DFT results

r2SCAN+rVV10 gives MgMnTa2Se6 in Imm2 a formation energy of -0.99 eV/atom.

r²SCAN gives Mn4Ni2As in P4/mmm a formation energy of -0.22 eV/atom.

r2SCAN+rVV10 gives magnesium silicide (Mg2Si) in Fm-3m a formation energy of -0.20 eV/atom. As measured, it has a formation enthalpy of -67 kJ/mol.

r2SCAN+U gives V5O12 in P21/c a formation energy of -2.30 eV/atom.

r2SCAN+rVV10 predicts that CrBi2SbS6 in P21/m has a formation energy of -0.55 eV/atom.

r²SCAN gives Au2RuMoO6 in Pm a formation energy of -1.08 eV/atom.

r²SCAN gives MgPdCu in P21/m a formation energy of -0.45 eV/atom.

r²SCAN predicts that Ta7C in C2/m has a formation energy of -0.19 eV/atom.

r²SCAN predicts that HfCa4As4 in R-3m has a formation energy of -1.16 eV/atom.

r2SCAN+rVV10 predicts that ordered Mg0.25Hg0.75O in Pmc21 has a formation energy of -1.04 eV/atom.

r²SCAN predicts that TiCa3O5 in C2/m (spin-restricted) has a formation energy of -3.11 eV/atom.

r2SCAN+rVV10 gives IrN2O7 in P1 a formation energy of -0.41 eV/atom.